Calculated properties

c-BP, under +1.5% shear between [110] and [001]
functional: DFT (r2SCAN)
remark: without LO-TO splitting
maximum zone-center phonon frequency (no LO-TO splitting): 827 cm⁻¹
expt.: unstrained BP (zinc blende, F-43m): highest zone-centre phonon 794 cm⁻¹ (300 K, Raman scattering)

wolframite-type ScTaO4 (space group P2/c)
functional: HSE12s+SOC
calculated electronic band gap: 6.20 eV

Hf3TaC2N2 (space group Cmmm), on the lattice of Hf3ZrC2N2
functional: DFT (r2SCAN)
nearest-neighbor distance averaged over all atoms: 2.287 angstrom
average nearest-neighbor distance at the 6-coordinate Ta site: 2.284 angstrom

AlGaScN3 (space group I4mm), at 8 gigapascals
functional: DFT (r2SCAN)
volume per atom: 9.5 Å^3/atom

CuPd2Mg3 (space group P4/mmm)
functional: vdW-DF2
lowest optical phonon frequency at Γ (imaginary shown as negative): 77.26 cm⁻¹

In4NAs3 (space group Cm)
functional: DFT (r2SCAN)
average In nearest-neighbor distance: 2.324 angstrom

Pt3NiRu4P4 (space group P-43m)
functional: BEEF-vdW
remark: doubtful
near-Fermi-level density of states (DOS, window half-width ≈ 0.4 eV): 0.536 states/eV per atom

sphalerite (ZnS), +1% equibiaxial strain in (110)
functional: PBEsol on HSE06 bands + SOC
isotropically averaged electron mobility μ_e at 300 K: 420.8 cm2/V·s
μ_n (∥ strain plane, avg., 300 K): 427.1 cm2/V·s
electron mobility perpendicular to the strained plane at 300 K: 408.2 cm2/V·s
μ_p at 300 K (isotropic average): 56.15 cm2/V·s
average μ_h in the strain plane at 300 K: 32.75 cm2/V·s
hole drift mobility perpendicular to the plane of strain (T = 300 K): 102.9 cm2/V·s
expt.: ZnS (cubic, -43m, F-43m): electron mobility 165 cm²/(V s) (300 K, undoped); unstrained ZnS (cubic, F-43m): hole mobility 0.001 m²/(V s) (298 K)

Al2P2Se5S (space group Cm)
functional: HSE06+D3(BJ)
remark: doubtful
hole effective mass m_h* harmonically averaged over directions: 0.507 m0

MgCdZnS3 (space group P1), on the lattice of MgCdZnSe3
functional: DFT (r2SCAN)
low-frequency dielectric constant: 10.2

In3AuBa2 (space group Cm)
functional: DFT (r2SCAN)
volume per atom: 31.1 Å^3/atom

Zn3Cd2O5 (space group Cm)
functional: MACE-MPA-0 (machine-learned potential)
remark: without LO-TO splitting
maximum zone-center phonon frequency (no LO-TO splitting): 503 cm⁻¹

RbGeSbBr6 (space group P312), under uniaxial strain of -1% in the [0001] direction
functional: DFT (r2SCAN)
remark: without LO-TO splitting
maximum zone-center phonon frequency (no LO-TO splitting): 186 cm⁻¹

TaNb4CN4 (space group P-6m2)
functional: r2SCAN-L
near-Fermi-level density of states (DOS, window half-width ≈ 0.2 eV): 0.307 states/eV per atom

WNbTa4 (space group C2/m), +1.6% biaxial strain in (010), no Poisson relaxation
functional: r2SCAN+D3(BJ)
near-Fermi-level density of states (DOS, window half-width ≈ 0.2 eV): 1.125 states/eV per atom
strain energy E_s: 12.88 meV atom⁻¹
mean biaxial stress (tension positive): 7.172 GPa

ST12 Ge
functional: LAK
calculated minimum direct band gap: 0.727 eV

SnCa2GeSe4 (space group P2/m)
functional: DFT (LDA)
remark: doubtful: it includes the strain energy of another functional's geometry
heat of formation: -1.14 eV per atom

PdMn2Ti3 (space group P4/mmm)
functional: DFT-PBEsol
incompressibility: 191 GPa

ZrHfO4 (space group Pmn21), +3% strain along the [100] axis, no transverse cell relaxation
functional: DFT (r2SCAN)
nearest-neighbor distance averaged over all atoms: 2.128 angstrom
smallest first-neighbour distance of hafnium: 2.100 angstrom
longest Hf bond length in the first coordination shell: 2.668 angstrom

SrN3Cl (space group P21/m)
functional: PET-MAD-S 1.6+D3(BJ) (machine-learned potential)
volume per atom: 16.7 Å^3/atom

LiRbCl2 (space group P4/nmm), under uniaxial strain of +0.8% in the [001] direction
functional: DFT (r2SCAN)
calculated minimum direct band gap: 5.915 eV

La2TeSeH2 (space group P-6m2), constrained to the Lu2TeSeH2 lattice
functional: DFT (r2SCAN)
calculated electronic band gap: 1.92 eV

SnPdSb2 (space group Cmmm)
functional: mBEEF
calculated electronic band gap: 0.00 eV

TlHF2 (space group R-3m), under uniaxial strain of -0.5% in the [0001] direction
functional: PET-MAD-S 1.6 (machine-learned potential)
volume per atom: 19.3 Å^3/atom